Computed values

Formula, Space group, System, Method, Volume [Å³ per atom], experiment
argutite (GeO2), -, -, r²SCAN, 9.3, volume = 9.26 Å³/atom (diffraction)
Al2CTe, I-42d, -, r²SCAN, 18.7, -
LuThSe2, R-3m, -, r²SCAN, 24.2, -
bismuthinite (Bi2S3), Pnma, -, rev-vdW-DF2, 27.0, volume = 25.35 Å³/atom (diffraction)
NbVCl6, P-31m, -, r²SCAN+U+rVV10, 24.5, -
Cu2CoSiO5, C2/m, -, r²SCAN+U, 11.4, -
1T-ZrSe2, P-3m1, -, r²SCAN, 26.9, -
FeS, P4/nmm, spin-restricted, r²SCAN+rVV10, 15.8, FeS (P4/nmm): volume = 16.98 Å³/atom (diffraction)